Task: estimate the PET-MAD-S 1.6 (machine-learned potential) result for LaCuOSe in P4/nmm (-1% biaxial strain in the (110) plane).
Answer: volume 17.9 Å³ per atom
In experiments on unstrained LaCuOSe (P4/nmm), the volume is 18.19 Å³/atom (diffraction).

Q: What does PBE give for CuIr2 in I4/mcm?
A: The volume is 13.9 Å³ per atom.